When ordered In0.75Ga0.25Se (I-42m) (uniaxial [001] strain of -0.75%) is calculated with PBEsol, the volume per atom is 25.5 Å³ per atom.
We ran PBEsol on a nanosheet of ZrSnS2Se2 (uniaxial strain εxx = -1%, x ∥ shortest lattice vector) and found that its cell parameter a is 3.639 Å, its unit-cell parameter b is 6.542 Å, its mean nearest-neighbour distance is 2.575 Å, its distance between the outermost atomic planes is 3.206 Å, its shortest Se nearest-neighbour distance is 2.672 Å and its first-shell Se bond distance (max.) is 2.727 Å.
We ran PBEsol on CoIr3Ni2Si3 (P3m1) and found that its N(E) within ~0.2 eV of EF is 0.786 states/eV per atom, its near-EF spin polarization is -8.29 % and its maximum local spin moment is 0.659 Bohr magnetons.
We ran PBE on CuO (P42/mmc) (+0.75% biaxial strain in the (001) plane) (remark: without LO-TO splitting) and found that its highest phonon wavenumber at q = 0 (without LO–TO splitting) is 524 cm⁻¹. Experimentally, unstrained CuO (monoclinic (tenorite), C2/c) has a highest zone-centre phonon of 625 cm⁻¹ (powder, 300 K, Raman spectroscopy).
When SrCuOS (Pmmm) is calculated with PBE, the volume per atom is 18.5 Å³ per atom.
When Ta3Ge4Si2 (C2) ([010], [001] shear strain component = +1.5%) is calculated with rev-vdW-DF2, the N(E) within ~0.2 eV of EF is 0.394 states/eV per atom, the strain energy Es is 1.218 meV/atom and the shearing stress is 1.630 GPa.
We ran GFN1-xTB (tight binding) on CoNi4Si10 (I4/m) (remark: doubtful: it relaxed to a cell whose proportions differ from the given one's by over 8%) and found that its minimum optical phonon frequency ω_min at the Γ point (imaginary modes negative) is -68.60 cm⁻¹.
We ran PBE+U on KNi2F7 (Cmmm) and found that its maximum local spin moment is 2.250 Bohr magnetons.
When MgTiO3 (R3m) is calculated with rigid-ion Morse (force field) (remark: without LO-TO splitting), the highest phonon wavenumber at q = 0 (without LO–TO splitting) is 788 cm⁻¹. Measurements on MgTiO3 (R-3) find a highest zone-centre phonon of 714 cm⁻¹ (powder, 293 K, Raman spectroscopy).
We ran r2SCAN on Pb2BiTaO6 (P4/mmm) and found that its N(E) within ~0.2 eV of EF is 0.148 states/eV per atom.
We ran PBE on a sheet of GaS and found that its theoretical minimum direct energy gap is 2.446 eV.
When ordered Hf0.5Zr0.5O2 (Pc) (pressurized to 8 GPa) is calculated with PET-OMAD-S (machine-learned potential), the volume per atom is 10.9 Å³ per atom.
When Co6PtNi (P4/mmm) is calculated with PBEsol, the E_f is -0.01 eV per atom.
We ran PBE on SrCaZr2O6 (P4/mmm) and found that its effective mass of electrons is 0.52 m0.
When GaAlO3 (R3) is calculated with LAK, the theoretical minimum direct energy gap is 5.094 eV. In experiments on GaAlO3 (alloy, R-3c), the band gap is 6.45 eV (film, XPS energy-loss onset).
When YSc2N3 (P-3m1) (-2% biaxial strain in the (10-10) plane) is calculated with PBEsol, the unit cell dimension c is 7.815 Å, the volumetric mass density is 5.159 g/cm3, the mean nearest-neighbour distance is 2.252 Å, the shortest Y nearest-neighbour distance is 2.337 Å, the first-shell Y bond distance (max.) is 2.357 Å and the lattice strain perpendicular to the (10-10) planes is 1.060 %.
When CuAu-I ordered GaInAs2 (P-4m2) (-0.5% biaxial strain in the (001) plane) is calculated with r2SCAN0, the theoretical minimum direct energy gap is 1.608 eV. Experiment gives unstrained Ga0.5In0.5As (alloy, F-43m) a band gap of 0.81 eV.
When TaC (P6_3mc) is calculated with PBE, the volumetric mass density is 11.36 g/cm3, the mean nearest-neighbour distance is 2.086 Å, the cell parameter a is 3.430 Å, the unit cell dimension c is 22.16 Å and the mean bond length between the Ta site and its 4 nearest neighbours is 2.093 Å. Measurements on TaC (cubic, Fm-3m) find a density of 14.5 g/cm³ (293 K).
When InGa2AlTe4 (P3m1) is calculated with PET-OMat-S+D3(BJ) (machine-learned potential), the minimum optical phonon frequency ω_min at the Γ point (imaginary modes negative) is 11.48 cm⁻¹.
When MnMo3P4 (P-6m2) (pressurized to 5 GPa) is calculated with r2SCAN, the magnetization M is 0.13 Bohr magnetons per atom.
When Sc8AlInN10 (P2/m) (+4.5% biaxial strain in the (001) plane) is calculated with PBE, the theoretical energy gap is 0.25 eV.
We ran PET-OMat-S (machine-learned potential) on beta-Ag2Te (P21/c) (+1.6% biaxial strain in the (010) plane) and found that its volume per atom is 23.8 Å³ per atom. In the lab, unstrained Ag2Te (P21/c) shows a volume of 22.61 Å³/atom (diffraction).
We ran PET-MAD-S 1.6+D3(BJ) (machine-learned potential) on ordered Sn0.75Si0.25Se2 (P-3m1) ((0001) biaxial strain, ε = -2.25%) and found that its strain energy Es is 11.48 meV/atom and its direction-averaged in-plane stress σip (positive for tension) is -3.400 GPa.
We ran PBE on Ge2As2STe4 (Cm) and found that its mean bond length between the As site and its 6 nearest neighbours is 2.972 Å.